Computed values

Bi2SnSe5 (space group P1) / B3PW91 / theoretical E_g^dir 2.210 eV
NiRh3 (space group P-6m2) / r²SCAN+rVV10 (remark: not the ground state; doubtful) / DOS within ~0.2 eV of E_F 1.740 states/eV per atom / mean Fermi speed 2.921 10⁵ m/s / Drude ħω_p (rms average over x, y and z) 6.700 eV / unscreened plasma energy in the basal plane 6.601 eV / c-axis unscreened plasma energy 6.895 eV / directionally averaged resistivity–mean free path product 4.613 10⁻¹⁶ Ω m²
Ag4CaSb2 (space group R-3m) / HSE06 / bulk elastic modulus 55 GPa
Ac2Cs2SSe3 (space group Pm) / r2SCAN / volume per atom 38.1 Å³/atom
AgCl4Ga (space group I-4) / HSEsol / electron effective mass m* 0.47 m_e
Al2Ga2InSb5 (space group I-4m2) / PBEsol0 / theoretical bandgap 1.66 eV
As4Cd2SiSn (space group I-42m) / vdW-DF-cx (remark: doubtful: it includes the strain energy of another functional's geometry) / heat of formation -0.02 eV per atom
NaH (space group P63/mmc) / PET-OMAD-S (machine-learned potential) / volume per atom 13.9 Å³/atom; vs experimental value: NaH (Fm-3m): volume = 14.53 Å³/atom (diffraction)
SrCa2PbTe4 (space group P2/m) / r²SCAN-L (remark: doubtful) / electron effective mass m* 0.42 m_e
Al6AsN2P2Sb (space group P1) / optB88-vdW (remark: doubtful: it includes the strain energy of another functional's geometry) / energy relative to the composition-weighted average of Al3NPSb and Al3NPAs in their Cm forms 10.44 meV per atom
IrMgPtTi (space group F-43m) / WC / DOS within ~0.2 eV of E_F 0.687 states/eV per atom / mean Fermi speed 4.150 10⁵ m/s
CdPb3S3Se (space group R3m), at the lattice parameters of MgPb3S3Se / r2SCAN / theoretical bandgap 0.70 eV